[GGA-PBE] wurtzite InP (space group P63mc): enthalpy of formation = -0.25 eV/atom; vs observed: InP (F-43m): formation enthalpy -75 kJ/mol, or -0.39 eV/atom (298 K, thermochemical tables)
[SevenNet-0 (machine-learned potential)] CoCu (space group P-6m2), (11-20) surface, 8.6 Å film: γ_surf = 1.85 J/m2
[MACE-MPA-0 (machine-learned potential)] ZrTiC2 (space group Pmmn), (010) surface, 4.6 Å film: γ_surf = 2.03 J/m2
[revPBE] La2Pd4CdPb (space group P-3m1), (10-10) surface, 8.1 Å film (remark: doubtful: it includes the strain energy of another functional's geometry): γ_surf = 1.03 J/m2
[RPBE] Ge4SnSiN8 (space group I-4) (remark: doubtful): directional harmonic mean hole mass ⟨1/mh*⟩⁻¹ = 1.536 mₑ
[MACE-MPA-0 (machine-learned potential)] perovskite LaLuO3, (001) surface, 5.8 Å film: γ_surf = 1.17 J/m2
[GGA-PBE] Y2ScAlN4 (space group P2/m), neutral aluminum monovacancy, 32-atom cell, from the pure elements: formation energy = 6.98 eV
[MS2] K4Ag2NbVS8 (space group F222) (remark: doubtful: it includes the strain energy of another functional's geometry): enthalpy of formation = -1.02 eV/atom